Calculated properties

When Mg$_2$SnSiN$_4$ (I$\bar{4}$2m) is calculated with TASK, the calculated energy band gap is 2.42 eV.

We ran SG4 on AgPS (Pnma) (biaxially strained by -2.4% in the (001) plane) and found that its calculated energy band gap is 0.00 eV.

We ran r2SCANh on ScAl4N5 (I-4m2) (-1.5% uniaxial strain along [100]) and found that its calculated energy band gap is 3.73 eV. Experiment gives Al0.8Sc0.2N (alloy, P63mc) a band gap of 5.0 eV (film, absorption edge from spectroscopic ellipsometry).

When ScAlN$_2$ (P3m1) is calculated with GW (G₀W₀@r2SCAN), the calculated energy band gap is 4.45 eV.

We ran LDA on CuIn2 (R-3m) and found that its calculated energy band gap is 0.00 eV.

When Ag$_2$TiS$_3$ (Cmc2$_1$) is calculated with GW (G₀W₀@r2SCAN), the calculated energy band gap is 1.37 eV.

We ran DD-PBE0 on titanite-type CaAlTaO$_5$ and found that its calculated energy band gap is 6.57 eV.

We ran LDA on HfRhNiCu (Pmmm) (+0.8% biaxial strain in the (001) plane) and found that its calculated energy band gap is 0.00 eV.

We ran HSE06 on CuIr$_3$ (Cmmm) and found that its calculated energy band gap is 0.00 eV.

When BaAg$_2$Sn$_3$ (P6/mmm) is calculated with HSE06, the calculated energy band gap is 0.00 eV.

When KLaTi$_2$O$_6$ (P4/mmm) is calculated with HSE06, the calculated energy band gap is 3.34 eV.

When CdBeSSe (Pmn21) (+0.8% biaxial strain in the (001) plane) is calculated with HSE06, the calculated energy band gap is 2.97 eV.